First-principles data

[DFT (r2SCAN)] orthorhombic Cu2GeHgS2Se2 (space group #42): quadrupole coupling size (S) = 18.8 MHz, highest NQR line (S) = 9.48 MHz
[r2SCAN+rVV10] monoclinic Br8CsH2Re (space group #12): quadrupole coupling size (Re) = 396 MHz, highest NQR line (Re) = 105 MHz, field gradient Vzz (H) = 1.43 ×10²¹ V/m², field gradient's asymmetry (H) = 0.01, quadrupole coupling size (H) = 0.099 MHz, highest NQR line (H) = 0.074 MHz
[r2SCAN+rVV10] monoclinic ScTe4Ti (space group #10): quadrupole coupling size (Ti) = 9.59 MHz, highest NQR line (Ti) = 2.04 MHz
[DFT (r2SCAN)] orthorhombic CaGa2Pt (space group #63): quadrupole coupling size (Ga) = 24.5 MHz, highest NQR line (Ga) = 12.3 MHz
[DFT (r2SCAN)] BiVO4 (space group Pbcn): quadrupole coupling size (V) = 4.59 MHz, highest NQR line (V) = 0.949 MHz [measured: BiVO4 (C2/c): quadrupole coupling 4.97 MHz (for V, for ⁵¹V, by solid-state nuclear magnetic resonance, on a polycrystal)]
[r2SCAN+U] orthorhombic F6KMo (space group #71): quadrupole coupling size (Mo) = 9.31 MHz, highest NQR line (Mo) = 2.79 MHz
[DFT (r2SCAN)] hexagonal AlCuPdZr (space group #187): quadrupole coupling size (Cu) = 4.71 MHz, highest NQR line (Cu) = 2.35 MHz, field gradient Vzz (Al) = 3.51 ×10²¹ V/m², field gradient's asymmetry (Al) = 0.00, quadrupole coupling size (Al) = 12.4 MHz, highest NQR line (Al) = 3.73 MHz
[DFT (r2SCAN)] trigonal Ga2GeNi2 (space group #164): quadrupole coupling size (Ga) = 24.1 MHz, highest NQR line (Ga) = 12.0 MHz, field gradient Vzz (Ge) = 14.3 ×10²¹ V/m², field gradient's asymmetry (Ge) = 0.00, quadrupole coupling size (Ge) = 67.8 MHz, highest NQR line (Ge) = 11.3 MHz
[r2SCAN+U+rVV10] rhombohedral Br8NaV3 (space group #166): quadrupole coupling size (V) = 1.86 MHz, highest NQR line (V) = 0.398 MHz
[DFT (r2SCAN)] monoclinic BiLi3Mg2O6 (space group #12): quadrupole coupling size (Mg) = 1.81 MHz, highest NQR line (Mg) = 0.542 MHz
[DFT (r2SCAN)] orthorhombic PtSc2Zr (space group #63): quadrupole coupling size (Zr) = 36.3 MHz, highest NQR line (Zr) = 9.65 MHz
[DFT (r2SCAN)] hexagonal InGaO3 (space group P63/mmc): quadrupole coupling size (Ga) = 18.0 MHz, highest NQR line (Ga) = 9.00 MHz